K3HoSi2O7 (P63/mcm): calculated and measured properties

Volume
- calculated, PBE0: 15.41 Å³/atom
- calculated, DFT-r2SCAN: 15.35 Å³/atom
- expt.: 15.40 Å³/atom (diffraction)